| Formula | Symmetry | System | Theory | Remark | Computed electronic band gap [eV] | experiment |
|---|---|---|---|---|---|---|
| Y3AgCu2 | P4/mmm | (110) surface, 7.4 Å film | N12 | - | 0.00 | - |
| ZnGeO3 | #62 | (100) slab, 7.6 Å slab | HSE12s | - | 3.62 | - |
| ordered Ba0.5Ca0.5As | #187 | - | BEEF-vdW | doubtful: the gap is so narrow that the bands may be crossed or inverted | 0.02 | - |
| PtLa2Si2 | #12 | (010) slab, 6.4 Å slab | hybrid DFT (HSE06) | - | 0.00 | - |
| CoCr | #51 | (001) slab, 4.3 Å slab | DFT (r2SCAN) | - | 0.00 | - |
| Al3Ni2Rh | #123 | (101) slab, 13.8 Å slab | HISS | - | 0.00 | - |
| ZnLiCl3 | #12 | - | r²SCAN+D4 | - | 5.06 | - |
| Ge3Cl8 | #14 | - | DFT (LDA) | - | 1.57 | - |
| CoFe2YC | #123 | - | DFT-PBEsol | - | 0.00 | - |
| AgScSe2 | #164 | - | GW (G0W0@r²SCAN) | - | 1.69 | - |
| Mo2Ti | - | thin film exposing the (110) face, ~11 Å thick, outermost Ti replaced by Ta | HSE12s+SOC | - | 0.00 | - |
| In4ScY3 | - | thin film exposing the (110) face, ~10 Å thick, outermost In replaced by Ga | DFT (r2SCAN) | - | 0.00 | - |
| Cd4MnS4Se | I-4 | (100) surface, 9.2 Å film | HISS | - | 2.67 | - |
| IrTiO4 | - | thin film exposing the (110) face, ~9 Å thick ({100} of the parent tetragonal lattice), outermost O replaced by S | HSE12s | - | 0.00 | - |
| Sr2SnO2S2 | C2/m | (010) surface, 9.5 Å film | PBEsol+D3(BJ) | - | 1.71 | - |
| MgCdZn4S6 | Cm | - | DFT-PBEsol | - | 2.07 | - |
| Zr2Ti3Ge4 | P21/c | (010) surface, 3.4 Å film | hybrid DFT (HSE06) | - | 0.00 | - |
| Y4MgTe5 | #87 | - | HISS | - | 0.00 | - |
| InGa3PAs3 | R3m | (11-20) surface, 10.1 Å film | HSEsol+SOC | - | 1.35 | - |
| TiHfAsP | #164 | (11-20) slab, 9.0 Å slab | rev-vdW-DF2 | - | 0.00 | - |
| orthorhombic InAgS2 | - | - | MS1 | - | 0.94 | band gap 1.98 eV (300 K, polarized electroreflectance) |
| InAg5Sr | - | thin film exposing the (100) face, ~7 Å thick, outermost Ag replaced by Au | HSEsol+SOC | - | 0.00 | - |
| Co5Fe | #65 | (010) slab, 21.0 Å slab | hybrid DFT (HSE06) | - | 0.00 | - |
| CuNb2CS2 | #156 | (11-20) slab, 6.6 Å slab | HSEsol | - | 0.00 | - |